When Ag$_{2}$GaAlS$_{4}$ (C2) is calculated with r2SCAN+rVV10, the calculated energy gap is 2.0 eV.

When TiNbRu2 (P4/mmm) (-0.75% uniaxial strain along [110]) is calculated with r²SCAN, the mean atomic volume is 15 Å³ per atom.

When WN (I4/mmm) (+1.2% biaxial strain in the (001) plane) is calculated with LDA, the mean atomic volume is 11 Å³ per atom. Experimentally, unstrained WN (P-6m2) has a volume of 10.23 Å³/atom (diffraction).

We ran PBE+U on LiLa$_{3}$MnO$_{7}$ (P2$_{1}$/m) and found that its net magnetization is 0.0 μB per atom.

We ran LDA on Y$_{6}$ScInN$_{8}$ (C2/m) (+5.4% shear strain between [001] and [010]) and found that its calculated minimum direct band gap is 0.573 eV.

When TaWTe$_{4}$ (P$\bar{6}$m2) is calculated with PBE (remark: doubtful: it includes the strain energy of another functional's geometry), the formation energy per atom is -0.2 eV/atom.

We ran PET-OMAD-S (machine-learned potential) on GaSn (P6$_{3}$/mmc) and found that its mean atomic volume is 24 Å³ per atom.

We ran SCAN on Ga4PAsSb2 (Cm) (remark: doubtful: it includes the strain energy of another functional's geometry) and found that its formation energy per atom is -0.2 eV/atom.

When RuCoSi$_{2}$ (P2$_{1}$) (-3% biaxial strain in the (001) plane) is calculated with PBEsol, the calculated energy gap is 0.0 eV.

When ScAlO$_{3}$ (R3c) (at 6 GPa) is calculated with LDA, the calculated minimum direct band gap is 4.908 eV.

We ran vdW-DF-cx on PdAg3Au2Sn2 (Pm) and found that its density of electronic states g(E) within roughly 0.2 eV on either side of the Fermi level is 0.298 states/eV per atom.

When AlBN$_{2}$ (P3m1) is calculated with PBE, the mean atomic volume is 8 Å³ per atom.

When LaCo$_{3}$B$_{4}$O$_{12}$ (R32) (+3% biaxial strain in the (0001) plane) is calculated with PBEsol, the strain perpendicular to the (0001) plane is -3.318 %.

We ran SevenNet-l3i5 (machine-learned potential) on MoV3O8 (C2/m) (+1.5% biaxial strain in the (001) plane, other dimensions held) and found that its elastic strain energy is 6.743 meV per atom and its average in-plane stress (σ$_{xx}$ + σ$_{yy}$)/2 (tensile > 0) is 6.518 GPa.

We ran PBE0@PBE on ordered WSe$_{1.75}$Te$_{0.25}$ (P3m1) (-4.5% biaxial strain in the (0001) plane) and found that its calculated energy gap is 1.6 eV.

We ran GW (G0W0 from LDA) on Mo$_{2}$SSe$_{2}$Te (P3m1) (+1% biaxial strain in the (0001) plane) (remark: doubtful) and found that its calculated minimum direct band gap is 1.637 eV.

We ran PBE on La$_{2}$YAl$_{3}$O$_{9}$ (Cmmm) (+2.4% biaxial strain in the (001) plane) and found that its lattice constant a is 5.476 Å, its lattice parameter b is 16.41 Å, its c is 3.716 Å, its calculated density is 5.885 g/cc, its mean NN distance is 2.053 Å and its min. La–1NN distance is 2.693 Å.

We ran PBE on hexagonal Mo3ReS8 (P-6m2, #187) (remark: doubtful: it includes the strain energy of another functional's geometry) and found that its formation energy per atom is -0.8 eV/atom.

We ran PBEsol on CdHg4STe4 (Imm2) and found that its mean atomic volume is 33 Å³ per atom.

We ran r²SCAN on Cs$_{2}$Pb$_{2}$Cl$_{3}$I$_{3}$ (P$\bar{4}$m2) and found that its calculated minimum direct band gap is 1.883 eV.

When α-Ga2O3 (R-3c) is calculated with SevenNet-0+D3(BJ) (machine-learned potential), the K$_{0}$ is 212 GPa. Measurements on it find a bulk modulus of 220 GPa (powder, synchrotron X-ray diffraction in a diamond-anvil cell).

We ran PET-OMat-S (machine-learned potential) on InAl$_{2}$As$_{2}$Sb (P3m1) and found that its K$_{0}$ is 54 GPa.

We ran PBE on a nanosheet of VReSe$_{2}$S$_{2}$ (-0.5% uniaxial strain in its plane, at right angles to a shortest lattice vector) and found that its transverse in-plane strain ε$_{trans}$ is 0.117 %.

When GeSn$_{8}$C (Imm2) is calculated with MACE-MPA-0 (machine-learned potential) (remark: without LO-TO splitting), the ω$_{max}$(Γ) is 364 cm-1.